Simulation summary

NbN in Fm-3m
functional: PBE
bulk modulus: 306 GPa
experiment: bulk modulus = 348 GPa

Co3Pt2Cu2 in I4/mmm
functional: PBE
density: 12.96 g/cm³
mean distance to the nearest neighbour: 2.541 Å
lattice constant a: 2.687 Å
lattice constant c: 24.64 Å
mean distance from the Cu site to its 12 nearest neighbours: 2.641 Å

SnSi4Ge5 in R3m, -2% biaxial strain in the (0001) plane
functional: LDA
density of states within about 0.2 eV of the Fermi level: 0.090 states/eV per atom

NbAlN2 in P-3m1
functional: MACE-MPA-0 (machine-learned potential)
volume: 9.9 Å³/atom

WSeTe in P-3m1, +1% biaxial strain in the (0001) plane
functional: r2SCAN+D3(BJ)
lattice constant a: 3.449 Å
lattice constant c: 13.56 Å
density: 9.282 g/cm³
mean distance to the nearest neighbour: 2.608 Å
shortest distance from Te to its first shell of neighbours: 2.714 Å
longest distance from Te to its first shell of neighbours: 2.714 Å

lanthanum gadolinium vanadium oxide (LaGdV₂O₆) in P4/mmm
functional: PBEsol+U
remark: not the ground state; doubtful
density of states within about 0.2 eV of the Fermi level: 0.626 states/eV per atom
spin polarisation near the Fermi level: 49.20 %

magnesium germanium nitride (MgGeN₂) in P3m1
functional: LDA
elastic constant C44: 59.99 GPa
Poisson's ratio (Hill average): 0.270
longitudinal speed of sound in a polycrystal: 7.486 km/s
transverse speed of sound in a polycrystal: 4.204 km/s
elastic Debye temperature: 613.8 K

Pb₂SSe in R-3m
functional: PBEsol
calculated smallest direct gap: 0.368 eV
experiment: PbS0.5Se0.5 (alloy, Fm-3m): band gap = 0.33 eV (300 K)